With r²SCAN, we obtain for Ca<sub>4</sub>MgZnP<sub>2</sub>As<sub>2</sub> in Cm, No. 8 an average high-frequency dielectric constant of 8.095 and a polarization-averaged long-wavelength refractive index of 2.845.
Calculations on L12 MnNi<sub>3</sub> ([110] axis strained uniaxially by -2%) with HSE12s yield a computed bandgap of 0.00 eV. When unstrained MnNi3 (ordered fcc, Pm-3m) is measured, the band gap is 0 eV (metallic, no gap).
Calculations on Y2RhPd in Fm-3m with LDA+SOC (remark: doubtful: it includes the strain energy of another functional's geometry) yield a ΔH<sub>f</sub> of -0.82 eV atom⁻¹.
With GGA-PBEsol, we obtain for CdSnAs<sub>2</sub> (cadmium tin arsenide) in P-4m2, No. 115 (+2.4% (001) biaxial strain, out-of-plane dimension fixed) a computed bandgap of 0.00 eV. When unstrained CdSnAs2 (chalcopyrite, I-42d) is measured, the band gap is 0.26 eV.
Calculations on CaAl<sub>2</sub>Se<sub>4</sub> (calcium aluminum selenide) in I422, No. 97 with optB88-vdW yield a computed bandgap of 2.68 eV.
With MACE-MPA-0 (machine-learned potential), we obtain for PbGe2 in Imm2 (on the lattice of SnGe2) a wavenumber of the lowest-lying optical phonon at the Brillouin zone centre (negative if imaginary) of 41.92 1/cm.
Calculations on ScGaSb<sub>2</sub>S<sub>6</sub> in Pm, No. 6 with AM05 yield a computed bandgap of 0.81 eV.
With SCAN0, we obtain for Cu<sub>2</sub>CrS<sub>4</sub> (copper chromium sulfide) in P-42m, No. 111 ((001) plane strained biaxially by -1%) a computed bandgap of 2.05 eV.
With HSEsol, we obtain for galena (PbS) in Fm-3m, No. 225 a cell volume per atom of 25.7 Å3/atom. As measured, it has a volume of 25.91 Å³/atom (150 K, diffraction).
With GGA-PBEsol, we obtain for Sc<sub>6</sub>As<sub>2</sub>PSe<sub>3</sub> in C2/m, No. 12 ([100] axis strained uniaxially by +2.4%) a wavenumber of the lowest-lying optical phonon at the Brillouin zone centre (negative if imaginary) of 91.20 1/cm.
Calculations on intermetallic Ir<sub>2</sub>ZnZr in I4/mmm, No. 139 with GGA-PBEsol yield a cell volume per atom of 15.4 Å3/atom.
Calculations on Ba<sub>2</sub>TiSnO<sub>6</sub> (barium titanium tin oxide) in Fm-3m, No. 225 with GGA-PBEsol yield a cell volume per atom of 13.3 Å3/atom.
Calculations on SbAsTeSe<sub>2</sub> in Cm, No. 8 with r²SCAN+D3(BJ) yield an a-axis length of 14.19 Å, a lattice constant b of 3.978 Å, a lattice parameter c of 9.957 Å, a density ρ of 5.744 g/cc, an average nearest-neighbour interatomic distance of 2.622 Å and a conventional unit-cell parameter β of 97.13 deg.
With HISS+SOC, we obtain for ReRh3 in P63/mmc a computed bandgap of 0.00 eV.
With HSE, we obtain for PbAg<sub>2</sub>SiS<sub>3</sub>Se in P1, No. 1 a ΔH<sub>f</sub> of -0.49 eV atom⁻¹.
With DFT-LDA, we obtain for Sc<sub>3</sub>In<sub>3</sub>GaN<sub>7</sub> (scandium indium gallium nitride) in R3m, No. 160 a directionally averaged hole effective mass (harmonic mean) of 0.455 mₑ.
With LC-ωPBE+SOC, we obtain for Cd<sub>3</sub>SnS<sub>2</sub>Te<sub>2</sub> in P3m1, No. 156 (pressurized to 6 GPa) a computed E<sub>g</sub>^dir of 4.979 eV.
With MN12-SX, we obtain for Zn2VN3 in Cmc21 a computed bandgap of 2.46 eV. In the lab, Zn2VN3 (alloy, P63mc) shows a band gap of 2.15 eV (film, optical transmittance edge).
With r²SCAN+SOC, we obtain for intermetallic TaMoW<sub>2</sub> in P2/m, No. 10 a computed bandgap of 0.00 eV.
Calculations on intermetallic Ni<sub>2</sub>PdZn<sub>3</sub> in P4/mmm, No. 123 (lattice fixed to that of Rh<sub>2</sub>PdZn<sub>3</sub>) with rVV10 yield an average DOS within approximately ±0.2 eV of the Fermi level of 0.535 states/eV per atom.
With DFT-LDA, we obtain for MgPbSnS<sub>3</sub> (magnesium lead tin sulfide) in P3m1, No. 156 a ΔH<sub>f</sub> of -0.85 eV atom⁻¹.
Calculations on intermetallic Ag<sub>3</sub>Cu in P6<sub>3</sub>/mmc, No. 194 with WC yield a cell volume per atom of 15.4 Å3/atom.
With rVV10, we obtain for Ti<sub>2</sub>NbTe<sub>2</sub> (titanium niobium telluride) in I4/mmm, No. 139 a cell volume per atom of 22.7 Å3/atom.
Calculations on MoF3 in R-3c with GW (G0W0 from r²SCAN) (remark: not the ground state) yield a computed bandgap of 4.38 eV.
Calculations on GaAl<sub>5</sub>P<sub>5</sub>As in Cm, No. 8 ((001) plane strained biaxially by +1%) with SCAN+rVV10 yield a cell volume per atom of 21.0 Å3/atom.
With MACE-MPA-0+D3(BJ) (machine-learned potential), we obtain for cubic perovskite SrSiO<sub>3</sub> ([110] axis strained uniaxially by +3%) a cell volume per atom of 10.1 Å3/atom. Experiment gives unstrained SrSiO3 (C2/c) a volume of 14.92 Å³/atom (293 K, diffraction).
Calculations on AuGaS<sub>2</sub> (gold gallium sulfide) in I-42d, No. 122 with evGW@r²SCAN yield a computed bandgap of 0.94 eV.
With r²SCAN+D3(BJ), we obtain for AlPSnS in P3m1, No. 156 a directionally averaged hole effective mass (harmonic mean) of 0.429 mₑ.
Calculations on TiVInC (titanium vanadium indium carbide) in P-3m1, No. 164 with GGA-PBEsol (remark: without LO-TO splitting) yield a highest-frequency Γ mode without LO–TO splitting of 675 1/cm.
With GGA-PBEsol, we obtain for Cu<sub>4</sub>SnSb (copper tin antimonide) in P4/mmm, No. 123 a wavenumber of the lowest-lying optical phonon at the Brillouin zone centre (negative if imaginary) of 36.76 1/cm.
With r²SCAN, we obtain for GaAl7N8 in Cmmm (-1% biaxial strain in the (001) plane) an a-axis length of 5.685 Å, a lattice constant b of 16.08 Å, a lattice parameter c of 2.879 Å, a density ρ of 4.678 g/cc, an average nearest-neighbour interatomic distance of 1.994 Å and a min. Al–1NN distance of 1.980 Å.
Calculations on intermetallic CoNiZnSn in F-43m, No. 216 with GGA-PBEsol yield a density ρ of 9.529 g/cc, an average nearest-neighbour interatomic distance of 2.575 Å, an a-axis length of 5.947 Å and a mean Sn-site bond distance (CN = 12) of 2.708 Å.